First-principles data

## TlPaO₃ [Pm3̄m, cubic]
r²SCAN results
mean surface energy of the equilibrium shape: 0.85 J/m²
share of the equilibrium shape on its main form of face: 56 %
flatness of the equilibrium shape: 1
elongation of the equilibrium shape: 1
sphericity of the equilibrium shape: 0.92
formation energy of a 5 nm particle: -2.831 eV per atom

## Sr₂CaO₃ [P3̄m1, trigonal]
HSE06 results
calculated least direct gap: 5.05 eV
calculated band gap with spin-orbit coupling: 4.85 eV

## K2AgNbS4 [Fddd], (001) surface, against: InP
band alignment (HSE06, as a correction to r2SCAN+rVV10) results
remark: about 0.7 eV more on a face of like energy
barrier for electrons from InP by HSE06 at the most stable face: 1.72 eV

## PbLa7GaAl7O24 [R3]
r²SCAN results
electronic permittivity by r2SCAN: 4.74

## cubic molybdenum monocarbide
r²SCAN results
formation energy: 0.2 eV/atom
experimental value: MoC (phase not stated): formation enthalpy -28.5 kJ/mol (298.15 K)

## NbO(AsO₄) [P4/n, tetragonal], (001) surface
r2SCAN+rVV10 results
semilocal ionisation energy: 9.57 eV
semilocal electron affinity: 6.01 eV

## Lu₃ScO₆ [R3̄, rhombohedral]
r²SCAN results
shear modulus: 75 GPa
Young's modulus: 196 GPa

## Cu7Se4 [I41/amd], (213) surface
r²SCAN results
work function: 5.3 eV

## CdZn₂Sn₃N₆ [I4̄2d, tetragonal]
r2SCAN+rVV10 results
shear modulus: 60 GPa
Young's modulus: 158 GPa

## Sr2BeAs2 [Ibam]
r2SCAN+rVV10 results
binding energy of a hydrogen-like donor: 35.2 meV
orbital radius of a hydrogen-like donor: 12.5 Å
static permittivity that screens a point charge: 16.2

## Lu₂Sc₄WN₈ [Cm, monoclinic], temperature: 1600
PET-MAD, by classical dynamics results
mean linear thermal expansion from 300 K to 1600 K in dynamics under a universal potential: 11.7 10⁻⁶/K

## LiTaIr₂ [Fm3̄m, cubic]
r²SCAN results
bulk modulus: 243 GPa

## CaCoPt₄AuSn [P4/mmm, tetragonal], (112) surface
r²SCAN results
adsorption energy of whole H2O in r2SCAN: -0.84 eV

## Cu₄WO₅ [P4/nmm, tetragonal]
r2SCAN+U+rVV10 results
calculated least direct gap: 0.67 eV

## ordered AlSb₀.₅As₀.₅ [I4̄2d, tetragonal]
r2SCAN+rVV10 results
static permittivity that screens a point charge: 11.0

## Cs₂Li₂BeAl₂As₄ [Ibam, orthorhombic]
r2SCAN+rVV10 results
formation energy: -0.5 eV/atom

## YAu3Zn2 [P63/mmc]
r²SCAN results
volume: 19 Å³/atom

## Cs2O [I4/m]
r2SCAN+rVV10 results
volume: 37 Å³/atom
experimental value: Cs2O (R-3m): volume 33.10 Å³/atom (diffraction)

## In₂Nb₄N₃ [P6̄m2, hexagonal]
r²SCAN results
bulk modulus: 195 GPa

## Bi4Ge3O12 [I-43d]
r²SCAN results
volume: 15 Å³/atom
experimental value: volume 15.34 Å³/atom (diffraction)

## MgHgZn₂Te₄ [I4̄2m, tetragonal]
the study of doping limits (r2SCAN+rVV10, against HSE06's band edges) results
p-type doping limit above the valence-band top: -0.14 eV
n-type doping limit below the conduction-band bottom: 0.50 eV

## TlTbS₂ [R3̄m, rhombohedral]
r2SCAN+rVV10 results
remark: 4f levels left out
calculated band gap: 1.8 eV

## ScCuSb [P3m1]
r²SCAN results
formation energy: -0.7 eV/atom

## KTa₆Se₈ [P3̄, trigonal]
r²SCAN results
volume: 21 Å³/atom